[GGA-PBE] ZnSnPAs (#160), neutral antisite zinc on the phosphorus sublattice, 28-atom cell, chemical potentials of the pure elements: formation energy = 0.75 eV
[GGA-PBE] TiCoGe (P31m): density of states within about 0.4 eV of the Fermi level = 0.806 states/eV per atom, spin polarisation near the Fermi level = 4.49 %, largest spin moment on one atom = 0.248 μB
[GGA-PBEsol] face-centered cubic Ir, (001) surface, 9.6 Å thick film: density of states within about 0.2 eV of the Fermi level = 1.007 states/eV per atom
[mBJ] YSc3Al2N6 (#6): hole mass (harmonic mean over directions) = 0.727 m_e
[GGA-PBE] YFe3 (#166): density of states within about 0.4 eV of the Fermi level = 1.012 states/eV per atom, spin polarisation near the Fermi level = -18.39 %, largest spin moment on one atom = 2.225 μB; vs observed: ordered moment = 1.77 μB (polycrystal, for Fe, 2 K, mean over Fe sites)
[rev-vdW-DF2] Hf2ZrSe5Te (P3m1), I substituting for Te, 1 in 4 (remark: doubtful): density of states within about 0.4 eV of the Fermi level = 0.167 states/eV per atom
[LDA] SrAgAs (#194), substitutional cadmium on the silver site, 25% Cd substitution: computed gap between filled and empty levels = 0.000 eV
[LDA] Ge3Si (P63mc), (10-10) surface, 6.9 Å film, hydrogen-capped: ionization energy = 4.62 eV
[HSE06] Sb2SeTe2 (#160): computed band gap = 0.28 eV; vs observed: Sb2SeTe2 (R-3m): band gap = 0.34 eV (296 K, optical transmission)
[GGA-PBEsol] Ni2PAs (C2/m): shortest distance between two atoms = 2.242 Å
[r²SCAN] GeSiN2O (#8), neutral oxygen monovacancy (next to 2 Ge), periodic cell with 30 atoms: computed widest gap near the Fermi level = 3.827 eV, computed gap between filled and empty levels = 3.827 eV
[revPBE+D3(BJ)] CuPt-ordered Ga2AsSb (R3m): density of states within about 0.4 eV of the Fermi level = 0.044 states/eV per atom